| formula | space group | system | measured | functional | remark | computed band gap Eg [eV] |
|---|---|---|---|---|---|---|
| strontium zinc phosphide SrZn2P2 | P-3m1, No. 164 | - | band gap = 1.7 eV (powder, diffuse reflectance) | rVV10 | - | 0.74 |
| rock-salt NaCl | - | - | band gap = 8.97 eV | WC | - | 5.04 |
| antifluorite sodium monosulfide | - | +1% biaxial strain in the (001) plane | - | DFT-LDA | - | 2.48 |
| cubic cesium cadmium trichloride | - | at 1.5 GPa | CsCdCl3 (P63/mmc) at ambient pressure: optical gap = 4.75 eV (optical absorption) | PBE0 | - | 3.58 |
| BInPSb | R3m, No. 160 | - | - | DFT (PBEsol) | - | 0.39 |
| Ca2IP | R-3m, No. 166 | - | - | HSE06@PBE | - | 2.43 |
| AgAl intermetallic | R-3m, No. 166 | - | - | r²SCAN+rVV10 | - | 0.00 |
| strontium magnesium nitride SrMg2N2 | P-3m1, No. 164 | +1.6% uniaxial strain along [11-20], other dimensions held | - | DFT (PBEsol) | - | 1.72 |
| zinc-blende aluminium arsenide | F-43m, No. 216 | +1.5% biaxial strain in the (110) plane | unstrained AlAs (cubic, F-43m): band gap = 2.16 eV (indirect) | GW (G0W0 from LDA) | - | 1.76 |
| Bi2FO4Y | P4/mmm, No. 123 | - | - | HSE06@PBE | - | 2.31 |
| cubic barium difluoride | - | +3% uniaxial strain along [110] | unstrained BaF2 (Fm-3m): band gap = 10.59 eV | HSE06@PBE | - | 8.80 |
| hexagonal cadmium(II) telluride | - | - | CdTe (wurtzite, P63mc): band gap = 1.53 eV (nanostructure, micro-photoluminescence) | hybrid DFT (HSE06) | doubtful: differences from other cells or methods may come from unequal k-meshes, smearings or other settings | 1.59 |
| rock-salt yttrium monoselenide | Fm-3m, No. 225 | -1% biaxial strain in the (001) plane | unstrained YSe (Fm-3m): band gap = 0 eV (a metal, no gap) | DFT (PBEsol) | - | 0.00 |
| LuAuGe | P63mc | +4.5% biaxial strain in the (0001) plane | - | DFT (r2SCAN) | - | 0.00 |
| NiAs-type SnCu | P63/mmc | -2% uniaxial strain along [0001] | - | DFT (PBE) | - | 0.00 |
| MgZnO2 | P4/mmm | -1.2% biaxial strain in the (001) plane | MgZnO2 (alloy, P63mc): band gap = 4.5 eV (film) | GW (G0W0 from PBE) | - | 3.54 |
| gallium aluminum arsenide GaAl2As3 | I-4m2, No. 119 | - | - | GW (G0W0 from PBE) | - | 1.92 |
| wurtzite cadmium(II) selenide | - | - | band gap = 1.8 eV (295 K) | DFT (PBE) | - | 0.55 |
| tetragonal platinous sulfide | - | at 8 GPa | PtS (P42/mmc) at ambient pressure: optical gap = 0.8 eV (298 K) | PW91 | - | 0.26 |
| MgGeN2 (magnesium germanium nitride) | P3m1, No. 156 | +1.5% biaxial strain in the (0001) plane | MgGeN2 (Pna21): band gap = 4.28 eV (film, optical transmittance) | DFT (PBE) | - | 0.00 |
| cubic perovskite caesium cadmium fluoride | - | +2% biaxial strain in the (001) plane, other dimensions held | - | HSE06@PBE | - | 5.13 |
| NaNCO | R3m | - | - | GW (G0W0 from PBE) | - | 7.69 |
| scandium indium gallium nitride ScInGaN3 | P3m1, No. 156 | - | - | DFT (PBE) | - | 1.45 |
| perovskite potassium trifluoromagnesate | - | +2.4% biaxial strain in the (001) plane, other dimensions held | - | r²SCAN+rVV10 | - | 7.99 |
| niobium vanadium carbide NbVC | P3m1, No. 156 | - | - | optB86b-vdW | - | 0.00 |
| zinc-blende gallium monoarsenide | F-43m, No. 216 | at 2 GPa | GaAs (sphalerite, F-43m) at ambient pressure: band gap = 1.43 eV (at Γ) | PBE0 | - | 2.16 |
| VN (vanadium(III) nitride) | P-62m, No. 189 | on the lattice of TaN | unstrained VN (NaCl type, Fm-3m): band gap = 0 eV (a metal, no gap) | DFT (r2SCAN) | - | 0.00 |
| K2S | Fm-3m | +3% uniaxial strain along [111], other dimensions held | - | DFT (PBEsol) | - | 2.25 |
| CMo2NZr2 | I-4m2, No. 119 | - | - | DFT (r2SCAN) | - | 0.00 |
| rhombohedral BaTiO3 | R3m | -1.5% uniaxial strain along [0001] | unstrained BaTiO3 (phase not stated): band gap = 3.41 eV (polycrystal, thermal gap extrapolated to 0 K from high-temperature redox enthalpies, high-temperature equilibrium conductivity) | DFT (PBE) | - | 2.19 |
| zinc-blende carborundum | - | +1% biaxial strain in the (001) plane, other dimensions held | unstrained SiC (3C, F-43m): band gap = 2.36 eV (300 K) | PBE+D3(BJ) | - | 1.50 |
| ordered CdSe0.5Te0.5 | P-4m2, No. 115 | - | - | DFT (PBEsol) | - | 0.40 |